Task: estimate the HSEsol result for a (010)-oriented film of Ga3Al2NP4 (≈8-Å-thick layer with the outermost P substituted by As, indices in the ordered crystal's lattice basis).
Answer: ionisation energy 5.9 eV

Task: estimate the SG4 result for a sheet of In4S2Se3Te in Pm (1 layer) (remark: doubtful).
Answer: ionisation energy 5.5 eV

Q: What does HSE give for the (010) surface plane of monoclinic cobalt phosphosulphide in P21/c (film thickness 5.3 Å)?
A: The ionisation energy is 5.6 eV.

Task: estimate the HSE result for the (100) surface of NaCd2InS4 in I-42m (12.1 Å film).
Answer: ionisation energy 6.5 eV

Q: What does DFT-LDA give for a two-dimensional structure of rhombohedral yttrium triiodide in R-3 (thickness of 2 layers)?
A: The ionisation energy is 6.7 eV.

Q: What does HSEsol give for the (010) surface of CuBiS2 in Fdd2 (9.7 Å film) (remark: doubtful: the cells may differ in a second way, such as a distortion that only some of them made, so their differences needn't come from the stated change)?
A: The ionisation energy is 5.3 eV.

Q: What does r²SCAN give for the (100) surface plane of tetragonal K2LiScCl6 in I4/m (film thickness 13.8 Å)?
A: The ionisation energy is 7.2 eV.

Task: estimate the DFT-LDA result for a two-dimensional structure of orthorhombic NaH3O2 in Pbca (1 monolayer).
Answer: ionisation energy 6.0 eV

Task: estimate the GGA-PBEsol result for the (110) surface plane of monoclinic dinickel diphosphate in C2/m (film thickness 5.0 Å) (remark: not the ground state).
Answer: ionisation energy 6.4 eV

Q: What does N12 give for the (11-20) surface plane of trigonal Mg2CdHgSe4 in P3m1 (film thickness 10.7 Å)?
A: The ionisation energy is 5.4 eV.

Q: What does vdW-DF2 give for the (101) surface plane of tetragonal red copper oxide in P43212 (film thickness 10.5 Å) (remark: doubtful: the cells may differ in a second way, such as a distortion that only some of them made, so their differences needn't come from the stated change)?
A: The ionisation energy is 5.4 eV.
Measurements on Cu2O (Pn-3m) find an ionisation energy of 5.4 eV.

Q: What does r2SCAN+rVV10 give for a two-dimensional structure of orthorhombic dibismuth tritelluride in Pnma (thickness of 2 layers)?
A: The ionisation energy is 5.2 eV.
When Bi2Te3 (R-3m) is measured, the ionisation energy is 5.3 eV (photoemission threshold).

Task: estimate the HSEsol result for the (11-20) surface plane of rhombohedral Pb3SnO6 in R-3 (film thickness 8.9 Å) (remark: doubtful: the cells may differ in a second way, such as a distortion that only some of them made, so their differences needn't come from the stated change).
Answer: ionisation energy 6.2 eV

Q: What does r²SCAN give for the (11-20) surface plane of trigonal InBP2 in P3m1 (film thickness 7.2 Å)?
A: The ionisation energy is 5.2 eV.

Q: What does mBEEF give for the (11-20) surface of HgAsP in P3m1 (5.2 Å film)?
A: The ionisation energy is 5.0 eV.

Task: estimate the r2SCAN+SOC result for the (100) surface plane of triclinic CsHIF7 in P-1 (film thickness 10.2 Å).
Answer: ionisation energy 7.8 eV

Task: estimate the optB88-vdW result for the (010) surface plane of orthorhombic MgCd2Hg2Te5 in Imm2 (film thickness 4.6 Å).
Answer: ionisation energy 5.5 eV

Task: estimate the r²SCAN result for the (100) surface plane of orthorhombic palladium(IV) fluoride in Fdd2 (film thickness 11.5 Å).
Answer: ionisation energy 9.0 eV

Q: What does TASK give for the (11-20) surface plane of trigonal Ac2S2Te in P-3m1 (film thickness 9.7 Å)?
A: The ionisation energy is 4.4 eV.

Task: estimate the r²SCAN result for the (100) surface plane of orthorhombic BaAuSn in Imm2 (film thickness 4.9 Å).
Answer: ionisation energy 2.8 eV

Q: What does r²SCAN give for the (100) surface plane of orthorhombic CdZn4Se4Te in Imm2 (film thickness 8.2 Å)?
A: The ionisation energy is 5.7 eV.

Task: estimate the GGA-PBEsol result for the (110) surface plane of perite PbBiO2Cl (film thickness 20.4 Å).
Answer: ionisation energy 5.4 eV

Q: What does MS-PBEl give for the (010) surface of In3NAsSb in Cm (8.2 Å film)?
A: The ionisation energy is 4.9 eV.

Task: estimate the GGA-PBEsol result for the (110) surface plane of tetragonal CsClF in I4/mmm (film thickness 9.0 Å).
Answer: ionisation energy 6.1 eV

Q: What does r²SCAN give for a two-dimensional structure of GaSF (remark: doubtful)?
A: The ionisation energy is 7.4 eV.

Q: What does HSE give for the (110) surface plane of triclinic CsSnS3 in P-1 (film thickness 10.8 Å)?
A: The ionisation energy is 5.9 eV.

Task: estimate the r²SCAN result for the (100) surface of CaSnO3 in Pnma (11.4 Å film).
Answer: ionisation energy 6.5 eV
Measurements on CaSnO3 (Pnma) find an ionisation energy of 8.207 eV (film, 17 nm, in situ UPS).

Q: What does GGA-PBEsol give for a (11-20)-oriented film of rubidium hexafluororuthenate(V) (thickness ≈ 8 Å, Br substituted for the outermost F)?
A: The ionisation energy is 6.6 eV.

Q: What does r2SCAN+D3(BJ)-ATM give for the (010) surface plane of orthorhombic GaAl2As2Sb in Imm2 (film thickness 18.5 Å)?
A: The ionisation energy is 4.9 eV.

Q: What does HSE give for the (100) surface plane of tetragonal PbSn4SeTe4 in I4/mmm (film thickness 4.4 Å)?
A: The ionisation energy is 5.0 eV.

Task: estimate the GGA-PBEsol result for a two-dimensional structure of VSe2H.
Answer: ionisation energy 5.8 eV

Task: estimate the r²SCAN result for the (001) surface of CsNaZnS2 in C2/c (8.2 Å film).
Answer: ionisation energy 4.5 eV